Calculated properties

In the lab, unstrained CdTe (sphalerite, F-43m) shows a thermal conductivity of 5.85 W/(m K) (300 K). When zinc blende CdTe (F4̄3m, cubic) (biaxial ε∥ = +1%, (110) plane) is calculated with DFT (PBEsol), the lowest optical phonon at the zone centre (negative if imaginary) is 137.4 cm⁻¹, the mean lattice thermal conductivity at 300 K is 6.471 W/(m K) and the mean lattice thermal conductivity at 300 K with a single isotope of each element is 6.609 W/(m K).
When Rb₃Cl₂Br (P3̄m1, trigonal) is calculated with WC (remark: doubtful), the hole mass (harmonic mean over directions) is 2.598 m_e.
We ran WC on AgCu₅Pt₂La₄ (Fmm2, orthorhombic) (remark: doubtful: it includes the strain energy of another functional's geometry) and found that its energy of mixing from La2PtCu3 and La2PtAg3 in the Pmm2 structure is 4.438 meV/atom.
As measured, Mg0.25Zn0.75Te (alloy, F-43m) has a band gap of 2.4 eV (UV-vis-NIR transmittance). When ordered Mg₀.₂₅Zn₀.₇₅Te (Amm2, orthorhombic) is calculated with hybrid DFT (HSE06), the theoretical band gap is 2.36 eV.
When SnSc₂As (R3̄m, rhombohedral) is calculated with r2SCAN+D3(BJ)-ATM, the theoretical band gap is 0.00 eV.
When Cu₂GeSSe₂ (Cmc2₁, orthorhombic) is calculated with DFT (PBEsol), the formation energy is -0.25 eV/atom.
We ran BEEF-vdW on Sc₂Rb₂F₄BrCl₃ (I4mm, tetragonal) and found that its energy of mixing from RbScF2Cl2 and RbScF2Br2 in the P4/mmm structure is 1.700 meV/atom.
When Mg4P6Sb12S (I-43m) is calculated with DFT (LDA) (remark: doubtful: it includes the strain energy of another functional's geometry), the formation energy is 0.21 eV/atom.